Simulation summary

- cubic GeC7 (space group P-43m): GW (G0W0 from PBE) calculated electronic band gap 3.49 eV
- monoclinic FePtGe2 (space group P21), -1.2% isotropic strain within the (001) plane: GGA-PBE mean atomic volume 14.9 Å³/atom
- hexagonal Al3P3N8 (space group P-6), under 15 GPa: PET-OMAD-S (machine-learned potential) mean atomic volume 10.1 Å³/atom
- orthorhombic W2MoO9 (space group Cmmm), -3% isotropic strain within the (010) plane: GGA-PBEsol longest O bond length in the first coordination shell 1.909 Å, strain perpendicular to the (010) plane 0.995 %
- rhombohedral MgAl2HfO6 (space group R32): MACE-MPA-0+D3(BJ) (machine-learned potential) mean atomic volume 9.4 Å³/atom
- rhombohedral Pb2HfTiO6 (space group R3m): SevenNet-0 (machine-learned potential) (remark: without LO-TO splitting) maximum zone-center phonon frequency (no LO-TO splitting) 773 cm⁻¹
- HfZr3Ti2N6 (space group Amm2): TPSS (remark: doubtful: it includes the strain energy of another functional's geometry) formation energy from the elements -1.80 eV per atom
- NbMn2Al (space group Fm-3m): GGA-PBEsol mean atomic volume 13.0 Å³/atom
- tetragonal CsAgO (space group I4/mmm), under 4 GPa: PBE+D3(BJ) calculated electronic band gap 1.49 eV
- tetragonal Ba2PbSnO6 (space group P4/mmm): PW91 (remark: without LO-TO splitting) maximum zone-center phonon frequency (no LO-TO splitting) 613 cm⁻¹
- cubic CaTiO3 (space group Pm-3m): LDA (remark: doubtful) harmonic average of the effective mass of holes over crystal directions 1.366 mₑ
- trigonal Zn3Hg3S3TeSe2 (space group P31m): GGA-PBEsol formation energy from the elements -0.40 eV per atom
- orthorhombic ordered W0.25Mo0.75Se2 (space group Imm2): PBE+D3(BJ) mean atomic volume 19.8 Å³/atom
- tetragonal Ta4FeGe3 (space group I4/mcm): GGA-PBE formation energy from the elements -0.27 eV per atom
- hexagonal NbW2Mo3S6Se6 (space group P-62m), under uniaxial strain of -3% in the [0001] direction: GFN1-xTB (tight binding) (remark: doubtful: it relaxed to a cell whose proportions differ from the given one's by over 8%) near-Fermi-level density of states (DOS, window half-width ≈ 0.4 eV) 0.287 states/eV per atom, strain energy per atom 5.093 meV atom⁻¹, longitudinal stress in uniaxial tension (+) or compression (−) -3.314 GPa
- monoclinic TiMoH (space group Cm), -2.4% isotropic strain within the (100) plane: GGA-PBE lattice parameter a 4.915 Å, cell length b 3.071 Å, cell parameter along the c axis 4.466 Å, density 7.183 g cm⁻³, average nearest-neighbor distance ⟨dNN⟩ 1.857 Å, min. Ti–1NN distance 1.891 Å
- 3C-SiC (space group F-43m), (110) in-plane biaxial strain of +3%, no out-of-plane cell relaxation: PBE+D4 strain energy per atom 31.73 meV atom⁻¹, avg. in-plane stress (+ = tension) 15.53 GPa
- cubic AuLi3 (space group Fm-3m): GGA-PBE formation energy from the elements -0.41 eV per atom
- trigonal CdZnSeTe (space group P3m1): MACE-MPA-0 (machine-learned potential) formation energy from the elements -0.58 eV per atom
- monoclinic W3MoS4Se4 (space group Cm), -0.8% isotropic strain within the (100) plane: SevenNet-l3i5+D3(BJ) (machine-learned potential) strain energy per atom 1.723 meV atom⁻¹, avg. in-plane stress (+ = tension) -1.868 GPa
- hexagonal CsMgCl3 (space group P63/mmc): LDA calculated electronic band gap 5.05 eV [expt.: band gap 8.5 eV]
- tetragonal Hf5CN4 (space group I4/mmm), under uniaxial strain of -1.5% in the [110] direction: PET-OMat-S (machine-learned potential) mean atomic volume 11.7 Å³/atom
- rock-salt InSb: GGA-PBEsol lattice parameter a 6.037 Å, density 7.142 g cm⁻³, average nearest-neighbor distance ⟨dNN⟩ 3.018 Å [expt.: InSb (F-43m): density 5.78 g/cm³ (300 K)]
- SnZnTe2 (space group R-3m): PET-OMat-S (machine-learned potential) G_VRH 15.06 GPa, E_VRH 40.56 GPa, second-order elastic constant C11 64.70 GPa, second-order elastic constant C12 35.63 GPa, second-order elastic constant C13 31.47 GPa, second-order elastic constant C33 71.14 GPa
- Zr2SSe3 (space group C2): LAK CBM effective mass 0.97 mₑ
- rhombohedral SrHfC3N6 (space group R3), +2.25% [0001]/[1-100] shear strain: PBE0@PBE calculated electronic band gap 5.67 eV
- Dy6MnSi2S14 (space group P3): GGA-PBE mean atomic volume 20.8 Å³/atom
- CuAu-ordered AlGaAs2 (space group P-4m2): GFN1-xTB (tight binding) incompressibility 62 GPa
- orthorhombic PtAgCuIn (space group Pmmm): SevenNet-0 (machine-learned potential) formation energy from the elements -0.17 eV per atom
- cubic Laves phase CaPd2: revTPSS mean atomic volume 18.6 Å³/atom
- tetragonal MgNb2O6 (space group P42/mnm), -0.5% isotropic strain within the (001) plane: GGA-PBEsol (remark: doubtful: the k-points may have missed a band edge, or a crossing of bands) CBM effective mass 1.19 mₑ
- rhombohedral Mg2TiGeO6 (space group R3), +1% isotropic strain within the (0001) plane: GGA-PBE CBM effective mass 1.33 mₑ